Simulation summary

When the lanthanum tantalum oxide LaTaO4 (space group P2/c) (-1% uniaxial strain along [001]) is calculated with r2SCAN+rVV10, the computed band gap is 4.4 eV.
When AgCu2Al3 intermetallic (space group P2/m) (+2.25% shear strain between [100] and [010]) is calculated with LDA, the near-Fermi-level density of states (DOS, window half-width ≈ 0.2 eV) is 0.308 states/eV per atom, the energy difference ΔE with respect to the unstrained lattice is 0.636 meV/atom and the τ is 0.673 GPa.
We ran vdW-DF-C09 on ZnCu2WO4 (space group P4/mmm) and found that its near-Fermi-level density of states (DOS, window half-width ≈ 0.2 eV) is 0.469 states/eV per atom.
When glaserite-type K3NaCr2O8 (at 3 GPa) is calculated with PBE, the lattice parameter along the a axis is 5.773 angstrom, the unit-cell edge length c is 7.438 angstrom, the ρ_calc is 2.879 g/cm^3, the average nearest-neighbor distance ⟨dNN⟩ is 1.913 angstrom, the shortest Cr–X distance (X in the first shell) is 1.633 angstrom and the distance from chromium to the furthest atom in its first coordination sphere is 1.660 angstrom. Measurements on K3NaCr2O8 (hexagonal, P-3m1) at ambient pressure find a density of 2.767 g/cm³. Measurements on K3NaCr2O8 (P-3m1) at ambient pressure find a = 5.857, c = 7.521 Å (diffraction).
When ordered Sc0.75In0.25N (space group I4/mmm) is calculated with MACE-MPA-0 (machine-learned potential), the lowest q = 0 optical phonon frequency ν_opt (minus sign if imaginary) is 165.7 cm-1.
When FePtNi2 (space group Pmma) (+1.2% uniaxial strain along [100]) is calculated with PET-OMat-S (machine-learned potential), the energy difference ΔE with respect to the unstrained lattice is 1.389 meV/atom and the applied uniaxial stress (σ > 0 for tension) is 2.913 GPa.
When AuCuSn2 intermetallic (space group Imm2) (-1% uniaxial strain along [010]) is calculated with PBEsol, the lattice parameter along the a axis is 4.286 angstrom, the lattice constant b is 10.39 angstrom, the unit-cell edge length c is 7.318 angstrom, the ρ_calc is 10.15 g/cm^3, the average nearest-neighbor distance ⟨dNN⟩ is 2.626 angstrom and the shortest Cu–X distance (X in the first shell) is 2.444 angstrom.
We ran PET-OMAD-S (machine-learned potential) on Sn4Ge3Si5 (space group Cm) (+1% biaxial strain in the (010) plane) and found that its energy difference ΔE with respect to the unstrained lattice is 1.872 meV/atom and its average in-plane normal stress (+ tensile, − compressive) is 1.065 GPa.
When ordered In0.5Ga0.5Te (space group P-6m2) (-0.8% biaxial strain in the (0001) plane) is calculated with PET-OMAD-S+D3(BJ) (machine-learned potential), the mean atomic volume is 30 Å³/atom.
When V3Al2N (space group P4132) is calculated with PBEsol, the near-Fermi-level density of states (DOS, window half-width ≈ 0.4 eV) is 0.600 states/eV per atom.
When the lead zirconium titanium oxide Pb2ZrTiO6 (space group P4mm) is calculated with SevenNet-l3i5 (machine-learned potential), the mean atomic volume is 14 Å³/atom.
We ran PBEsol on CuInSSe (space group Pmm2) (-2.25% uniaxial strain along [100], other dimensions held) and found that its energy difference ΔE with respect to the unstrained lattice is 4.289 meV/atom and its applied uniaxial stress (σ > 0 for tension) is -2.482 GPa.
When ordered W0.5Mo1.5N (space group Imm2) (-1.5% biaxial strain in the (001) plane) is calculated with PBEsol, the near-Fermi-level density of states (DOS, window half-width ≈ 0.2 eV) is 0.504 states/eV per atom, the energy difference ΔE with respect to the unstrained lattice is 9.093 meV/atom and the average in-plane normal stress (+ tensile, − compressive) is -8.452 GPa.
When Hg2Mg3S4Se (space group R3m) (+2% biaxial strain in the (0001) plane) is calculated with PBEsol (remark: doubtful: the gap is so narrow that the bands may be inverted), the hole eff. mass (directional harmonic avg.) is 0.168 m_0.
When Nb2Cr2CN (space group P4mm) is calculated with r2SCAN, the mean atomic volume is 11 Å³/atom.
We ran PBE+U on the cobalt niobium oxide Co4Nb2O9 (space group P-3c1) and found that its mean atomic volume is 11 Å³/atom. In the lab, Co4Nb2O9 (P-3c1) shows a volume of 10.96 Å³/atom (diffraction).
We ran optB88-vdW on KH2PO3S (space group Cm) (-0.5% biaxial strain in the (010) plane) and found that its mean atomic volume is 14 Å³/atom. Experiment gives unstrained KH2PO3S (Cm) a volume of 14.40 Å³/atom (293 K, diffraction).
We ran SevenNet-l3i5+D3(BJ) (machine-learned potential) on rhombohedral KNbO3 and found that its mean atomic volume is 13 Å³/atom. Measurements on KNbO3 (P4mm) find a volume of 12.98 Å³/atom (diffraction).
When GaTaC2 (space group P63mc) is calculated with revPBE, the formation enthalpy is 0.2 eV/atom.
When CSi2N4 (space group P21/m) (-1% uniaxial strain along [010]) is calculated with HSE06@PBE, the computed band gap is 3.8 eV.
When H2HgSnO4 (space group Pmc21) (+2% biaxial strain in the (001) plane, other dimensions held) is calculated with r2SCAN, the average nearest-neighbor distance ⟨dNN⟩ is 1.460 angstrom, the shortest Hg–X distance (X in the first shell) is 2.281 angstrom and the distance from mercury to the furthest atom in its first coordination sphere is 2.664 angstrom.
When GaAlAsSb (space group P3m1) is calculated with HSE06, the computed band gap is 0.8 eV.
When ordered Sn0.2Si0.8C (space group P3m1) (-2% uniaxial strain along [0001]) is calculated with PBEsol, the mean atomic volume is 11 Å³/atom.
When the strontium hafnium tin oxide Sr3HfSnO7 (space group I4mm) (+2.25% biaxial strain in the (001) plane, other dimensions held) is calculated with MACE-MPA-0 (machine-learned potential), the energy difference ΔE with respect to the unstrained lattice is 13.40 meV/atom and the average in-plane normal stress (+ tensile, − compressive) is 6.051 GPa.